Crystal; Space group; Case; measured; Theory; Mean atomic volume [Å³/atom]
YAuSnS₃; Cmcm; +1.5% biaxial strain parallel to (001); -; GGA-PBEsol; 24
HfNiSi₃; P2/m; +1.6% biaxial strain parallel to (100); -; HSE06 hybrid DFT; 15
Lu2AlNbO7; Cm; +0.8% biaxial strain in the (001) plane; -; vdW-DF-cx; 14
NaTiS2; P-3m1; at 15 GPa; NaTiS2 (R-3m) at ambient pressure: volume 17.87 Å³/atom (diffraction); AM05; 15
GeSn₄S₂Te₃; I4/mmm; -; -; PET-MAD-S 1.6 (machine-learned potential); 28
cadmium(II) selenide; R3̄m; -; CdSe (P63mc): volume 28.05 Å³/atom (diffraction); rev-vdW-DF2; 27
monoclinic Cu2SiS3; Cc; -; -; r2SCAN meta-GGA; 17
Mg₆ZnGa₂; P6̄2m; -; -; HSE06 hybrid DFT; 20
Ag₂CdZn₃Ga₂S₈; P1; at 8 GPa; -; r2SCAN meta-GGA; 19
SrGeF; R3̄m; -; -; DFT-LDA; 20
iron monoboride; P6̄m2; uniaxially strained by -0.75% along [11̄00]; unstrained FeB (Pnma): volume 8.23 Å³/atom (300 K, diffraction); MACE-MPA-0 (machine-learned potential); 8
ScZrN₂; P4/mmm; -; -; r2SCAN meta-GGA; 12
Pd2CuSn; P4/mmm; at 2 GPa; -; r2SCAN meta-GGA; 15
Ti₂Co₃Ag₂; R3m; -; -; GGA-PBEsol; 14
HfPt₆Ag; Cmmm; Cmmm ordered phase; -; GGA-PBEsol; 16
lanthanum copper oxide; Cmce; -; volume 13.58 Å³/atom (diffraction); GGA-PBEsol; 13
K₄Au₂PBi; Amm2; uniaxially strained by -1% along [100]; -; PET-OMAD-S (machine-learned potential); 31
YInCu2Te4; P2/m; -; -; GGA-PBEsol; 27
Be2Hf; P6/mmm; +0.75% uniaxial strain along [11-20]; -; HSE06 hybrid DFT; 13
Sr₃Zr₂O₇; I4/mmm; -; -; r2SCAN meta-GGA; 15
Cu₂CdGeSe₂Te₂; C2; -2.4% biaxial strain parallel to (010); -; MACE-MPA-0 (machine-learned potential); 26
WOCl4; I4; -; volume 23.94 Å³/atom (diffraction); vdW-DF3-opt1; 22
YRu; Pm3̄m; -; -; AM05; 19
NiWSb₂; P6₃/mmc; -; -; HSE06 hybrid DFT; 18